* O3-NaRhO2 (R-3m): GW (G₀W₀@PBEsol) calculated lowest direct band-gap energy E_dir 2.630 eV [expt.: band gap = 1.8 eV (298 K, UV-vis diffuse reflectance)]
* cubic GaP, -0.8% (001) biaxial strain: revTPSS calculated lowest direct band-gap energy E_dir 1.997 eV [expt.: unstrained GaP (F-43m): smallest direct gap = 2.78 eV (298 K, at zone centre)]
* Mg3NF3 (#221): HSE06@PBE calculated lowest direct band-gap energy E_dir 5.247 eV
* 2H-SiC (#186), at 4 gigapascals: GW (G₀W₀@PBE) calculated lowest direct band-gap energy E_dir 5.038 eV [expt.: SiC (3C, F-43m) at ambient pressure: smallest direct gap = 5.8 eV (X5v-X1c critical point transition, assigned with band calculation, reflectivity)]